We ran a hybrid's calculation of manganese's light (HSE06 ΔSCF on r²SCAN+U's structure, scaled to measurement) on CsZnVO4 [#33] and found that its energy of Mn²⁺'s emission is 1.91 eV.
We ran a hybrid's calculation of manganese's light (HSE06 ΔSCF on r²SCAN+U's structure, scaled to measurement) on melilite-type Ca2ZnGe2O7 and found that its energy of Mn²⁺'s emission is 2.38 eV.
When BiCd2O2(PO4) [#62] is calculated with a hybrid's calculation of manganese's light (HSE06 ΔSCF on r²SCAN+U's structure, scaled to measurement), the energy of Mn²⁺'s emission is 1.73 eV.
When MgCd3Cl8 [#166] (ion: Mn2+) is calculated with a hybrid's calculation of manganese's light (HSE06 ΔSCF on r²SCAN+U's structure, scaled to measurement), the energy of Mn²⁺'s emission is 1.90 eV.
We ran a hybrid's calculation of manganese's light (HSE06 ΔSCF on r²SCAN+U's structure, scaled to measurement) on CaZnP2O7 [#4] and found that its energy of Mn²⁺'s emission is 1.98 eV.
When Ba2ZnCl6 [P21] is calculated with a hybrid's calculation of manganese's light (HSE06 ΔSCF on r²SCAN+U's structure, scaled to measurement), the energy of Mn²⁺'s emission is 1.92 eV.
When MgAl2S4 (magnesium thioaluminate) [#166] is calculated with a hybrid's calculation of manganese's light (HSE06 ΔSCF on r²SCAN+U's structure, scaled to measurement), the energy of Mn²⁺'s emission is 1.54 eV.
We ran a hybrid's calculation of manganese's light (HSE06 ΔSCF on r²SCAN+U's structure, scaled to measurement) on Li2MgGeO4 [Pmn21] and found that its energy of Mn²⁺'s emission is 2.32 eV.
When K2CdP2O7 [#15] is calculated with a hybrid's calculation of manganese's light (HSE06 ΔSCF on r²SCAN+U's structure, scaled to measurement), the energy of Mn²⁺'s emission is 2.22 eV.
We ran a hybrid's calculation of manganese's light (HSE06 ΔSCF on r²SCAN+U's structure, scaled to measurement) on LiZnVO4 (lithium zinc vanadate) [#146] and found that its energy of Mn²⁺'s emission is 2.16 eV.
We ran a hybrid's calculation of manganese's light (HSE06 ΔSCF on r²SCAN+U's structure, scaled to measurement) on CsCdPO4 (cesium cadmium phosphate) [#82] and found that its energy of Mn²⁺'s emission is 2.36 eV.
We ran a hybrid's calculation of manganese's light (HSE06 ΔSCF on r²SCAN+U's structure, scaled to measurement) on ZnSnF6 (zinc hexafluorostannate) [#201] and found that its energy of Mn²⁺'s emission is 2.28 eV.